First-principles data

When PbCrO4 (P21/c) is measured, the volume is 14.62 Å³/atom (diffraction).
Q: What does r2SCAN+D3 give for PbCrO4 (P21/c) (remark: D3 may have made this false)?
A: The cell volume per atom is 14.4 Å³ per atom.

Experiment gives CoB (Pnma) a volume of 7.86 Å³/atom (diffraction).
Q: What does DFT (r2SCAN) give for CoB (Pnma)?
A: The cell volume per atom is 7.6 Å³ per atom.

Experiment gives PtS (P42/mmc) a volume of 18.36 Å³/atom (diffraction).
Q: What does DFT (r2SCAN) give for cooperite (platinum(II) sulfide)?
A: The cell volume per atom is 18.8 Å³ per atom.

Experimentally, MnWO4 (P2/c) has a volume of 11.58 Å³/atom (diffraction).
Q: What does PBE0 give for manganese tungstate (MnWO4) (P2/c)?
A: The cell volume per atom is 11.6 Å³ per atom.

Experimentally, Cs2Hg6S7 (P42nm) has a volume of 27.62 Å³/atom (215 K, diffraction).
Task: estimate the r2SCANh result for Cs2Hg6S7 (P42nm).
Answer: cell volume per atom 27.9 Å³ per atom

As measured, Ag2Gd (I4/mmm) has a volume of 21.84 Å³/atom (diffraction).
Task: estimate the MACE-MPA-0 (a learned potential that was trained on PBE), at its own relaxed structure and not DFT's result for Ag2Gd (I4/mmm).
Answer: cell volume per atom 22.2 Å³ per atom

In the lab, Cu2Sb (P4/nmm) shows a volume of 16.28 Å³/atom (diffraction).
Task: estimate the DFT (r2SCAN) result for cuprostibite (dicopper antimonide).
Answer: cell volume per atom 16.2 Å³ per atom

Experiment gives Tl6SI4 (P4/mnc) a volume of 36.69 Å³/atom (293 K, diffraction).
Q: What does revTPSS give for Tl6SI4 (P4/mnc)?
A: The cell volume per atom is 37.7 Å³ per atom.